DFT results

HfSnO4 in Cmmm, +2.4% biaxial strain in the (001) plane by GW (G₀W₀@PBE) → calculated min. direct gap 3.802 eV
cubic perovskite CsCaCl3 in Pm-3m by SCAN → Poisson's ratio νH in the Hill approximation 0.261, polycrystalline longitudinal sound velocity 4.166 km/s, transverse acoustic velocity vT in polycrystalline form 2.368 km/s, elastic-constant Debye temperature TD 248.9 K
BiSbSe3 in Cm by DFT-LDA (remark: doubtful: the gap is so narrow that the bands may be crossed or inverted) → calculated bandgap energy 0.1 eV
ZrSi5N8 in I-4, +1.5% biaxial strain in the (001) plane by GFN1-xTB (tight binding) → volume per atom 11 Å³/atom
AuF2Li in P4/mmm by DFT (PBE) → ρ 5.790 g/cm³, average distance from each atom to its closest neighbor 2.049 Å, unit-cell parameter a 4.115 Å, lattice parameter c 4.098 Å, mean bond length between the Au site and its 6 nearest neighbours 2.623 Å
S2ScTl in P63/mmc, (0001) biaxial strain, ε = +2% by hybrid DFT (HSE06) → calculated bandgap energy 1.4 eV; vs experimental value: unstrained S2ScTl (P63/mmc): band gap = 1.51 eV (optical)
ordered Zr0.25Ti0.75O2 in P2, -0.8% [001] uniaxial strain by SCAN → mh* (harmonic average over directions) 2.200 m0
ilmenite zinc metastannate, (10-10) in-plane biaxial strain of +1%, no out-of-plane cell relaxation by revPBE+D3(BJ) → calculated min. direct gap 1.488 eV; vs experimental value: unstrained ZnSnO3 (R-3): band gap = 3.7 eV (powder, optical absorption)
In2AlPAs2 in Cm, at 4.5 GPa by DFT-LDA → unit-cell parameter a 13.38 Å, unit cell dimension b 4.053 Å, lattice parameter c 5.715 Å, ρ 5.177 g/cm³, average distance from each atom to its closest neighbor 2.397 Å, distance from indium to the closest atom in its first coordination shell 2.481 Å
h-magnesium oxide in P63/mmc, at 12 GPa by DFT (PBEsol) → minimum optical phonon frequency ω_min at the Γ point (imaginary modes negative) 297.4 cm-1
ClV in Fm-3m by SCAN (remark: not the ground state) → magnetization M 1.8 μ_B/atom
ordered Cd0.25Mg0.25Hg0.5S0.25Te0.75 in Pm by PET-OMat-S (machine-learned potential) → volume per atom 33 Å³/atom
MoSSe in P-6m2, (0001) biaxial strain, ε = +3.6% by PET-OMAD-S+D3(BJ) (machine-learned potential) → E_strained − E_unstrained 34.56 meV/atom, mean in-plane stress σ∥ (positive = tensile) 8.422 GPa
BaEuHfO6Ti in F-43m, (001) biaxial strain, ε = -3% by DFT (PBE) → ρ 7.864 g/cm³, average distance from each atom to its closest neighbor 2.129 Å, distance from oxygen to the closest atom in its first coordination shell 1.920 Å, maximum first-shell bond length around oxygen 2.104 Å, lattice strain Δd/d0 of the (001) planes 1.981 %
GeO5V2 in Cmc21 by DFT (r2SCAN) → calculated lowest unoccupied minus highest occupied band energy on the Brillouin-zone sampling grid (can exceed the band gap, 0 if smaller than 0.1 eV) 1.27 eV
HfO8V3 in C222 by LAK → magnetization M 0.2 μ_B/atom